Calculations on the (311) NbNa3Se4 surface (space group Fdd2) with r2SCAN+rVV10 (remark: perhaps lowered by a distortion) yield an E_surf of 0.3 J/m2.

Calculations on Mo35C4 (space group I4/mmm) with r2SCAN yield a mass per unit volume of 9.90 g cm⁻³, an E_hull (compound itself excluded from the hull) of 75 meV per atom, an E_coh of 5.78 eV atom⁻¹ and a N(E_F) of 0.61 per eV per atom.

Calculations on the (100) Si15O8N14 surface (space group Cmc2_1) with r2SCAN yield a VBM depth below vacuum of 6.9 eV.

With r2SCAN, we obtain for the (001) Hf16Li8N21 surface (space group C2/m) (slab: large) a CO adsorption energy (r2SCAN) of -0.42 eV.

Calculations on ordered GaSe0.25S0.75 (space group P-3m1) with HSE06 yield a mean atomic volume of 26 Å³/atom.

With r2SCAN, we obtain for the (101) facet of Zn3(BO3)2 (trizinc diborate) (space group Pnnm) an E_surf of 0.9 J/m2.

Calculations on the (10-10) surface of Ni6IrCu (space group P-6m2) with r2SCAN yield an E_surf of 2.1 J/m2.

With r2SCAN, we obtain for the (102) NiFeNb2Si2 surface (space group Pmc2_1) an E_surf of 2.3 J/m2.

Calculations on CoNi2NaO6 (space group P2/m) with r2SCAN+U+rVV10 yield a mass per unit volume of 4.49 g cm⁻³ and an E_hull (compound itself excluded from the hull) of 43 meV per atom.

Calculations on Zr3Sb (space group P4_2/n) with r2SCAN yield a shear modulus μ of 48 GPa and a Young's modulus E of 126 GPa.

Calculations on VGaI3 (space group R3c) with r2SCAN+rVV10 yield a mean atomic volume of 34 Å³/atom.

Calculations on LaSrSiO3N (space group Pnma) with r2SCAN yield a ΔH_f of -2.9 eV atom⁻¹.

With r2SCAN+rVV10, we obtain for BaAuC4 (space group P6/mmm) a calculated band gap of 0.0 eV.

With r2SCAN, we obtain for MoCaSr2O6 (space group P2_1/c) a mean atomic volume of 14 Å³/atom. In the lab, MoCaSr2O6 (P21/c) shows a volume of 13.79 Å³/atom (diffraction).

Calculations on the (001) surface of InSb2Se3S3 (space group P2/m) with r2SCAN+rVV10 yield a work function of 6.0 eV.

Calculations on a neutral O vacancy in BiScO3 (space group R3c) with r2SCAN yield a vacancy-induced change in total magnetic moment of 0.00 μB.